{"formula": "Fe4C", "sg": "Pm-3m", "case": "in the unit cell of V4C", "xc": "PBE", "electronic DOS in a window of about ±0.2 eV centered on the Fermi energy [states/eV per atom]": 1.033, "DOS spin polarization near EF [%]": -57.57, "maximum spin magnetic moment on a single atom [Bohr magnetons]": 3.082}
{"formula": "scandium tantalate", "sg": "Pbcn", "case": "in the unit cell of AlTaO4", "xc": "PBE", "directional harmonic mean hole mass ⟨1/mh*⟩⁻¹ [m_e]": 1.982}
{"formula": "AuSbTeSe", "sg": "R3m", "xc": "r2SCAN", "volumetric mass density [g/cm^3]": 8.653, "average nearest-neighbor distance ⟨dNN⟩ [Å]": 2.882, "unit-cell parameter a [Å]": 4.200, "length of lattice vector c [Å]": 19.80, "average of the 6 shortest interatomic distances from the Sb site [Å]": 2.997}
{"formula": "InGaO3", "sg": "R3c", "xc": "GLLB-SC", "calculated band gap [eV]": 3.69, "measured": "InGaO3 (β-Ga2O3 type, C2/m): band gap 3.3 eV (approximate)"}
{"formula": "lithium hexafluoromanganate(IV)", "sg": "P4_2/mnm", "xc": "PBE", "atomic volume [Å^3/atom]": 10.8, "measured": "Li2MnF6 (P-3m1): volume 10.44 Å³/atom (diffraction)"}
{"formula": "clinoenstatite-type magnesium metagermanate", "xc": "PBEsol", "unit-cell parameter a [Å]": 9.604, "b [Å]": 8.935, "length of lattice vector c [Å]": 5.172, "volumetric mass density [g/cm^3]": 4.415, "conventional-cell β [degrees]": 100.7, "maximum distance from Ge to its first-shell neighbors [Å]": 1.818, "measured": "a = 9.604, b = 8.937, c = 5.16 Å (298 K, X-ray powder diffraction, on the paper's own axes); MgGeO3 (ilmenite, R-3): density 4.97 g/cm³"}
{"formula": "ErFeNiSi2", "sg": "I-4m2", "xc": "MACE-MPA-0 (machine-learned potential)", "atomic volume [Å^3/atom]": 14.8}
{"formula": "MgCdSSe", "sg": "R3m", "case": "-1.2% uniaxial strain along [0001]", "xc": "GLLB-SC", "calculated band gap [eV]": 3.19}